Simulation summary

HSE run on TiSiC₂ (space group P-4m2), at 15 GPa finished: computed band gap = 1.5 eV
PBE0 run on CdAgPO₄ (space group I-4) finished: computed band gap = 3.8 eV
revM11 run on CuGaSTe (space group I2₁2₁2₁), on the lattice of CuAlSTe finished: computed band gap = 5.9 eV
HSEsol run on AlRuGa (space group Cmcm) (remark: doubtful) finished: computed band gap = 0.3 eV
OFR2 run on aluminum niobate (AlNbO₄) (space group F-43m) finished: computed band gap = 5.0 eV
HSE run on RbY2InS4 (space group P-6m2) finished: computed band gap = 2.4 eV
r²SCAN run on CsInSe2 (space group C2/c) finished: computed band gap = 2.5 eV; vs experiment: CsInSe2 (phase not stated): band gap 2.81 eV
GGA-PBEsol run on CdSc₂Se₄ (space group P-42m), on the lattice of CdGa2Se4 finished: computed band gap = 1.5 eV
OFR2 run on ordered Cd₀.₄Zn₀.₆O (space group R3m), on the lattice of Mg2Zn3O5 finished: computed band gap = 0.0 eV; vs experiment: Cd0.4Zn0.6O (alloy, wurtzite, P63mc): optical gap 2.95 eV (direct, electrodeposited polycrystalline film, optical transmission)
GW (G₀W₀@HSE06) run on ordered Cd₀.₇₅Zn₀.₂₅Se (space group Cm) finished: computed band gap = 2.0 eV
PBE0 run on Ba₃SSe₂ (space group P-3m1), on the lattice of Pb3SSe2 finished: computed band gap = 3.0 eV
HSE run on NiY₂SiO₆ (space group R-3) finished: computed band gap = 5.5 eV
LDA (VWN) run on PtZn2Cu4 (space group I4/mmm) finished: computed band gap = 0.0 eV
rMGGAC run on InAlGa2TeSe3 (space group Cm) finished: computed band gap = 1.6 eV
HISS+SOC run on LiBiF6 (space group P312) finished: computed band gap = 6.6 eV
evGW0@r²SCAN run on lanthanum tantalate (LaTaO₄) (space group C2/c) finished: computed band gap = 6.2 eV
GLLB-SC run on ordered AgIn₀.₅Ga₀.₅Te₂ (space group I-4), at 8 GPa finished: computed band gap = 1.3 eV; vs experiment: AgIn0.5Ga0.5Te2 (alloy, I-42d): band gap 1.12 eV (film, 295 K, optical absorption edge)
HSE run on Mg4Bi2AsPO12 (space group Amm2) finished: computed band gap = 5.0 eV
HSEsol+SOC run on W2TiMoSe8 (space group Pmm2), +0.75% shear strain between [010] and [100] finished: computed band gap = 0.0 eV
HSE run on silver perrhenate (AgReO₄) (space group I-4) finished: computed band gap = 4.3 eV
WC run on BaSrMg₃O₅ (space group Imm2) finished: computed band gap = 1.7 eV
HISS run on Ta₄N₃ (space group I4/mmm) finished: computed band gap = 0.0 eV
r²SCAN+D3(BJ)-ATM run on Cs2NaInH6 (space group Fm-3m) finished: computed band gap = 1.8 eV
AM05 run on ordered AgBr₀.₂I₀.₈ (space group I4/mmm), -2% biaxial strain in the (110) plane finished: computed band gap = 0.5 eV